First-principles data

With BLYP, we obtain for MgCu2-type lanthanum dialuminide an average volume per atom of 23.7 Å^3/atom.
With MS2, we obtain for AlB2-type scandium diboride an average volume per atom of 10.0 Å^3/atom. In experiments on ScB2 (P6/mmm), the volume is 10.08 Å³/atom (diffraction).
Calculations on C16 Zr2Ni with rev-vdW-DF2 yield an average volume per atom of 18.0 Å^3/atom. In experiments on it, the volume is 18.32 Å³/atom (diffraction).
Calculations on cubic perovskite cesium trichlorostannate with GGA-PBEsol yield an average volume per atom of 33.5 Å^3/atom. In experiments on it, the volume is 33.35 Å³/atom (diffraction).
With optB88-vdW, we obtain for half-Heusler ZrNiSn in F-43m an average volume per atom of 19.3 Å^3/atom. In the lab, it shows a volume of 19.04 Å³/atom (diffraction).
With r²SCAN+rVV10, we obtain for sphene (calcium titanosilicate) in C2/c an average volume per atom of 11.4 Å^3/atom. In the lab, it shows a volume of 11.45 Å³/atom (diffraction).
Calculations on LaIr3 in R-3m with vdW-DF-cx yield an average volume per atom of 18.2 Å^3/atom.
With RPBE, we obtain for Na3MoO4Cl in P4/nmm an average volume per atom of 18.5 Å^3/atom. Experimentally, Na3MoO4Cl (P4/nmm) has a volume of 16.66 Å³/atom (296 K, diffraction).
With PBE0, we obtain for 2-manganese tetraphosphide in P-1 an average volume per atom of 14.2 Å^3/atom. In experiments on it, the volume is 14.61 Å³/atom (diffraction).
Calculations on B33 ZrPd with r²SCAN+rVV10 yield an average volume per atom of 18.8 Å^3/atom.
With HSEsol, we obtain for K3SmGa3B12S12I in P6322 an average volume per atom of 20.6 Å^3/atom. In experiments on it, the volume is 21.05 Å³/atom (293 K, diffraction).
With vdW-DF3-opt2, we obtain for 3R-copper indium oxide an average volume per atom of 13.9 Å^3/atom. Measurements on it find a volume of 13.60 Å³/atom (diffraction).